We ran DFT (PBEsol) on CaF2-type Ga2Pt and found that its bulk modulus K is 130 GPa.
We ran PET-OMAD-S (machine-learned potential) on perovskite-type Sc3BIn and found that its longitudinal sound velocity vl (polycrystalline) is 5.636 km/s, its speed of sound (shear waves, polycrystal) is 3.294 km/s and its ΘD (elastic) is 401.1 K.
When CuGeO2 (space group Cmc21) (-3% biaxial strain in the (001) plane) is calculated with DFT (PBE), the atomic volume is 11.8 Å³/atom.
We ran DFT (PBE) on a sheet of TaSe2 (remark: without LO-TO splitting) and found that its maximum zone-center phonon frequency (no LO-TO splitting) is 252 cm-1.
When ZnSe (space group P63mc) (lattice parameters set to ZnS values) is calculated with HSE06@PBE, the calculated Eg is 3.11 eV. When unstrained ZnSe (zincblende, F-43m) is measured, the band gap is 2.7 eV (298 K).
We ran PBE+D3(BJ) on HgAg2GeS4 (space group I-4) and found that its atomic volume is 23.1 Å³/atom.
When MoReTe4 (space group P-6m2) is calculated with DFT-LDA, the heat of formation is -0.04 eV per atom.
We ran PBEsol+U on tetragonal perovskite TiPbO3 and found that its atomic volume is 12.5 Å³/atom. As measured, it has a volume of 12.62 Å³/atom (298 K, diffraction).
When ordered Ga0.5Al0.5N (space group P3m1) (under uniaxial strain of -1% in the [0001] direction) is calculated with PBE+D3(BJ), the electron effective mass m* is 0.25 m_0.
We ran Stillinger-Weber (force field) on ordered Cd0.5Hg0.5S (space group P-4m2) ((001)-plane biaxial strain: -1.5%) and found that its energy difference ΔE with respect to the unstrained lattice is 3.641 meV/atom and its average in-plane stress (tensile positive) is -1.572 GPa.
When AlGa5P4As2 (space group Cm) (under biaxial strain of -4.5% in the (100) plane, other dimensions fixed) is calculated with DFT (r2SCAN), the calculated smallest direct gap is 1.881 eV.
When ordered SrHf0.5Zr0.5O3 (space group I4/m) ((110)-plane biaxial strain: -2%) is calculated with MACE-MPA-0+D3(BJ) (machine-learned potential), the energy difference ΔE with respect to the unstrained lattice is 13.46 meV/atom and the average in-plane stress (tensile positive) is -8.013 GPa.
When a sheet of MoTe2 is calculated with hybrid DFT (HSE06), the ionisation energy is 5.20 eV.
We ran DFT (PBEsol) on InPd2Ni2Au2Ge (space group P3m1) (pressurized to 6 GPa) and found that its calculated Eg is 0.00 eV.
We ran DFT (r2SCAN) on RuZrHf2N4 (space group Pmmm) ((001)-plane biaxial strain: -0.8%) and found that its density of states within about 0.2 eV of the Fermi energy is 0.337 states/eV per atom, its energy difference ΔE with respect to the unstrained lattice is 2.539 meV/atom and its average in-plane stress (tensile positive) is -4.316 GPa.
We ran DFT (PBEsol) on PbGe3 (space group P-6m2) (on the lattice of SnGe3) and found that its density of states within about 0.2 eV of the Fermi energy is 0.155 states/eV per atom.
When Sc2Ge2S5 (space group P-3m1) is calculated with hybrid DFT (HSE06), the calculated smallest direct gap is 1.358 eV.
When ZrPbCl6 (space group Pmma) is calculated with DFT-LDA (remark: doubtful), the density of states within about 0.4 eV of the Fermi energy is 0.323 states/eV per atom.
When V3GeO8 (space group C2) is calculated with DFT (r2SCAN), the net magnetic moment μ is 0.25 μB per atom.
When MgK2GeO4 (space group F-43m) is calculated with HSE06@PBE, the calculated Eg is 4.04 eV.
When ordered Sc0.5In0.5N (space group R-3m) (under biaxial strain of +1.6% in the (0001) plane, other dimensions fixed) is calculated with PW91, the energy difference ΔE with respect to the unstrained lattice is 8.720 meV/atom and the average in-plane stress (tensile positive) is 6.770 GPa.
We ran DFT (PBEsol) on rocksalt InSb (space group Fm-3m) and found that its density is 7.140 g/cm^3, its avg. NN distance rNN is 3.019 Å, its unit-cell parameter a is 6.038 Å and its average distance from the Sb site to its 6 nearest neighbors is 3.019 Å. Experimentally, InSb (F-43m) has a density of 5.775 g/cm³ (298 K).
When half-Heusler PtMgSb is calculated with PET-OMat-S (machine-learned potential), the heat of formation is -0.70 eV per atom.
When SnInLa4Si4 (space group P4/m) (lattice parameters set to La4InSnGe4 values) is calculated with DFT (PBE), the elastic stiffness coefficient c33 is 106.1 GPa and the elastic stiffness coefficient c44 is 40.28 GPa.